Computed values

LaZn3Al [I4mm, tetragonal] was studied in r²SCAN+rVV10, where its calculated bandgap energy equals 0.00 eV.
Within rMS-RPBEl, CaZrP2O8 [C2/m] (remark: doubtful) is found to have a harmonic average of the effective mass of holes over crystal directions of 5.264 m_0.
Ga4Al3PAs6 [R3m, rhombohedral] was studied in SevenNet-0 (machine-learned potential) (remark: without LO-TO splitting), where its highest phonon wavenumber at q = 0 (without LO–TO splitting) equals 355 cm^-1.
Within DFT-LDA, Mg3ZnS4 [R-3m, rhombohedral] is found to have a harmonic average of the effective mass of holes over crystal directions of 0.732 m_0.
ScBr2I [P63/mmc, hexagonal] (on the lattice of TlBr2I) was studied in DFT (PBEsol) (remark: without LO-TO splitting), where its highest phonon wavenumber at q = 0 (without LO–TO splitting) equals 149 cm^-1.
BeHg3S4 [I-42m] was studied in PET-OMAD-S (machine-learned potential), where its VRH shear modulus G equals 22.84 GPa, its modulus of elasticity (Hill average) equals 61.43 GPa, its single-crystal elastic constant C11 equals 85.07 GPa, its single-crystal elastic constant C12 equals 57.29 GPa, its single-crystal elastic constant C13 equals 56.61 GPa and its single-crystal elastic constant C33 equals 82.79 GPa.
Rb2LiIrCl6 [I4/m, tetragonal] was studied in SG4, where its average volume per atom equals 24.0 Å^3/atom.
CaYAgIn [F-43m] was studied in HSE06 hybrid DFT (remark: doubtful: it includes the strain energy of another functional's geometry), where its E_form equals -0.45 eV per atom.
β-Be3N2 (+2.4% biaxial strain in the (0001) plane, other dimensions held) was studied in HSE06 hybrid DFT, where its calculated bandgap energy equals 4.69 eV. When Be3N2 (Ia-3) is measured, the band gap is 3.8 eV (film, ellipsometry).
Within optB88-vdW, TaNb2Mo3Al2 [C2, monoclinic] is found to have an electronic density of states near the Fermi level (within about 0.2 eV) of 0.945 states/eV per atom.
CdZnSnSe4 [I-4, tetragonal] (+2% biaxial strain in the (001) plane) was studied in r2SCAN meta-GGA, where its lattice constant a equals 5.958 angstrom, its lattice parameter c equals 11.02 angstrom, its crystal density equals 5.198 g/cc, its average nearest-neighbour interatomic distance equals 2.513 angstrom, its minimum first-shell coordination distance d_min of Zn equals 2.470 angstrom and its longest Zn bond length in the first coordination shell equals 2.470 angstrom.
Within r²SCAN+D3(BJ), GaAlBAs3 [P3m1, trigonal] is found to have a harmonic average of the effective mass of holes over crystal directions of 0.180 m_0.
Within DFT (PBEsol), MgZr2C [R-3m, rhombohedral] is found to have an E_form of -0.54 eV per atom.
Within r2SCAN meta-GGA, Sn2Ge3S2Te3 [Cm, monoclinic] (+0.5% uniaxial strain along [100]) is found to have a lowest zone-center optical phonon frequency (negative if imaginary) of 34.86 cm^-1.
Within r2SCAN meta-GGA, AgBiOTe [P4/nmm, tetragonal] is found to have a lattice constant a of 4.094 angstrom, a lattice parameter c of 10.14 angstrom, a crystal density of 9.000 g/cc and an average nearest-neighbour interatomic distance of 2.635 angstrom.
Within HSE06 hybrid DFT, Ge2S3Se [Pm, monoclinic] (-2% biaxial strain in the (100) plane) is found to have a calculated bandgap energy of 0.68 eV.